First-principles data

We ran DFT-r2SCAN on orthorhombic Ga3Si5P2 [Pmm2] and found that its mass per unit volume is 3.33 g/cm³, its signed distance to the hull of all other phases (positive above) is 39 meV per atom, its cohesive energy of the solid is 4.03 eV per atom and its total density of states (TDOS) at EF is 0.09 per eV per atom.
When orthorhombic BaBeBP2 [Pmc21] is calculated with DFT-r2SCAN, the average volume per atom is 22 Å³/atom.
We ran DFT-PBEsol on orthorhombic Sr2Ge2TeO9 [I222] and found that its mass per unit volume is 5.22 g/cm³.
When monoclinic NiBi6Br [Cm] is calculated with r²SCAN+rVV10, the mass per unit volume is 9.16 g/cm³, the signed distance to the hull of all other phases (positive above) is 40 meV per atom, the cohesive energy of the solid is 2.81 eV per atom and the total density of states (TDOS) at EF is 0.28 per eV per atom.
When trigonal NdTbO3 [P3m1] (compare: mixture) is calculated with DFT-PBEsol (remark: 4f levels left out), the PBEsol equilibrium volume is 14.33 Å³/atom and the E_form at the PBEsol level is -3.468 eV per atom.
We ran DD-RSH-CAM with spin-orbit coupling on NaH2S(SeH) [Cc] and found that its theoretical lowest direct band-to-band transition energy minus band gap in DD-RSH-CAM is 0.00 eV.
We ran DFT-HSE06 on orthorhombic LaAg2GaS4 [I222] and found that its average volume per atom is 22 Å³/atom.
We ran rev-vdW-DF2 on tetragonal LuOI [P4/nmm] and found that its formation energy from the elements is -2.7 eV per atom.
When Nb2WSe4Br2 [Cm] is calculated with r²SCAN+rVV10, the average volume per atom is 22 Å³/atom.
We ran DFT-r2SCAN on monoclinic SrHgF4 [C2/c] and found that its average volume per atom is 16 Å³/atom.
When rhombohedral GaGeTe [R-3m] (temperature: 600, doping: 20) is calculated with DFT-PBEsol, the two-signed thermopower at 600 K is 4 μV K⁻¹.
We ran r²SCAN, from the optical spectrum on KCu2S2 [Pnnm] (wavelength: 633, thickness: 10) and found that its Drude plasma frequency is 3.20 eV.
When CaRh2P2 [I4/mmm] is calculated with DFT-r2SCAN, the mass per unit volume is 6.57 g/cm³, the signed distance to the hull of all other phases (positive above) is 33 meV per atom, the cohesive energy of the solid is 5.01 eV per atom and the total density of states (TDOS) at EF is 0.62 per eV per atom.
We ran r²SCAN+rVV10 on monoclinic K2MoO4 [C2/m] and found that its static relative permittivity is 6. Measurements on it find a static permittivity of 6.37 (at room temperature, by microwave dielectric resonance, on a polycrystal).
When Li2BeSiO4 [I-42m] is calculated with DFT-r2SCAN, the formation energy from the elements is -2.7 eV per atom.
When tetragonal SrPdN [P42/mmc] is calculated with r²SCAN+rVV10, the mass per unit volume is 6.23 g/cm³, the cohesive energy of the solid is 4.35 eV per atom and the total density of states (TDOS) at EF is 0.393 per eV per atom.